First-principles data

| crystal | space group | system | measured | method | remark | result |
|---|---|---|---|---|---|---|
| Al3As2Sb | I-4m2 | - | - | r2SCAN meta-GGA | - | calculated E_gap 1.54 eV |
| tetragonal B1 Ga1 P2 | P-4m2 | - | - | RPBE+D3 | doubtful | one-third of the trace of the high-frequency dielectric tensor 10.64 |
| rhombohedral lithium bismuth lead oxide LiBiPb2O6 | R3 | -1.5% biaxial (0001) strain at constant perpendicular cell length | - | HSE06@PBE | - | calculated E_g (direct) 2.179 eV |
| AlB7P8 | P-6m2 | - | - | MACE-MPA-0+D3(BJ) (machine-learned potential) | doubtful: it relaxed to a cell whose proportions differ from the given one's by over 8% | volume per atom 16.8 Å³/atom |
| Ba2ZrTiO6 | P4/mmm | +2.4% uniaxial strain along [100], other dimensions held | unstrained Ba2ZrTiO6 (alloy, Pm-3m): band gap 3.3 eV (diffuse reflectance) | DFT (PBE) | - | calculated E_gap 2.15 eV |
| tetragonal Co2 Ge1 Pd1 Si2 | P4mm | under 4 GPa | - | DFT (PBEsol) | - | net magnetization 0.07 Bohr magnetons per atom |
| C15 SrPd2 | - | - | volume 19.77 Å³/atom (diffraction) | DFT-LDA | - | volume per atom 19.0 Å³/atom |
| GaSbTe3 | Cc | - | - | PBE0 | - | calculated E_g (direct) 1.755 eV |
| epsilon-TiH2 | I4/mmm | - | - | LAK | - | average DOS within approximately ±0.2 eV of the Fermi level 0.322 states/eV per atom; polarization-averaged intraband plasma energy 3.193 eV; ω_p (basal plane) 3.149 eV; c-axis unscreened plasma energy 3.281 eV; directionally averaged resistivity–mean free path product 16.79 10⁻¹⁶ Ω m²; in-plane ρ_0 × λ (⊥ c) 17.37 10⁻¹⁶ Ω m² |
| cubic calcium nickel hydride CaNiH3 | Pm-3m | - | - | r2SCAN meta-GGA | - | ΔE_f -0.52 eV/atom |
| hexagonal manganese arsenide MnAs | P63/mmc | - | MnAs (Pnma): volume 16.73 Å³/atom (diffraction) | DFT (PBEsol) | - | volume per atom 14.9 Å³/atom |
| NaFe2Ge3O9 | P-1 | - | - | PBE+U | - | net magnetization 0.07 Bohr magnetons per atom |
| tetragonal indium gallium arsenide InGa2As3 | I-4m2 | +2.4% biaxial (001) strain at constant perpendicular cell length | - | DFT (PBE) | - | strain energy 10.52 meV atom⁻¹; mean biaxial stress (tension positive) 2.720 GPa |
| InGaPAs | R3m | +1% biaxial strain in the (0001) plane | - | PET-OMat-S (machine-learned potential) | without LO-TO splitting | ω_max(Γ) 300 cm⁻¹ |
| hexagonal lithium ruthenium nitride LiRuN | P63mc | - | - | DFT (PBE) | - | softest optical mode frequency at q = 0 (negative if unstable) 50.43 cm⁻¹ |
| GeS | - | sheet | - | rev-vdW-DF2 | - | direction-averaged hole mass m_h (harmonic mean) 0.328 mₑ |